Within PET-OMat-S (machine-learned potential), calcium silver germanide (CaAg$_{3}$Ge) [P4mm, #99] is found to have a formation energy of -0.21 eV per atom.

Mg$_{2}$Cd$_{3}$S$_{2}$Te$_{3}$ [Imm2, #44] was studied in DFT-r2SCAN, where its mean atomic volume equals 30.1 Å3/atom.

Within PET-OMat-S (machine-learned potential), WSiGe [P3$_{2}$12, #153] is found to have a formation energy of -0.01 eV per atom.

intermetallic Sc$_{2}$MoAl$_{3}$ [R-3m, #166] was studied in DFT-PBEsol (remark: without LO-TO splitting), where its maximum zone-center phonon frequency (no LO-TO splitting) equals 454 1/cm.

Within DFT-r2SCAN, SbAsO$_{4}$ [I4$_{1}$/a, #88] is found to have a formation energy of -1.26 eV per atom.

cesium nitride (CsN$_{3}$) [R-3m, #166] was studied in DFT-HSE06, where its theoretical minimum direct band gap equals 5.225 eV.

Within r²SCAN+D3(BJ)-ATM, TiAu4 [I4/m] (+1.6% biaxial strain in the (110) plane) (remark: doubtful: the average over energy may be far from the value at the Fermi level itself, and can even change the other way) is found to have a density of states N(E) averaged over approximately E$_{F}$ ± 0.2 eV of 0.645 states/eV per atom.

intermetallic Ta$_{10}$VMo [C2/m, #12] was studied in PET-OMat-S (machine-learned potential), where its formation energy equals -0.01 eV per atom.

Within bond-order (force field), zinc telluride (ZnTe) [P4$_{2}$/mnm, #136] is found to have a mean atomic volume of 29.5 Å3/atom. In the lab, ZnTe (F-43m) shows a volume of 28.22 Å³/atom (diffraction).

Within r²SCAN+D3(BJ), intermetallic Zr$_{3}$RuCd$_{2}$ [P4/mmm, #123] (lattice fixed to that of Ti$_{3}$RuCd$_{2}$) is found to have a density of states N(E) averaged over approximately E$_{F}$ ± 0.2 eV of 0.764 states/eV per atom.

Within DFT-r2SCAN, Ag$_{4}$TeSe [P2$_{1}$, #4] is found to have a mean atomic volume of 21.7 Å3/atom.

magnesium yttrium tin nitride (MgY$_{2}$SnN$_{4}$) [I-42m, #121] was studied in DFT-PBEsol, where its θ$_{D}$ from the mean sound velocity equals 347.2 K.

CdGa2Se2Te2 [C2] was studied in optB88-vdW, where its formation energy equals -0.48 eV per atom.

Within DFT-HSE06, Y2AlGaW2O12 [P-3] is found to have a theoretical minimum direct band gap of 4.907 eV.

In$_{2}$Al$_{5}$As$_{6}$Bi [R3m, #160] was studied in DFT-r2SCAN, where its mean atomic volume equals 25.5 Å3/atom.

rubidium niobium oxide (RbNbO$_{3}$) [R3m, #160] was studied in SevenNet-l3i5 (machine-learned potential), where its mean atomic volume equals 14.4 Å3/atom. As measured, RbNbO3 (P-1) has a volume of 17.27 Å³/atom (diffraction).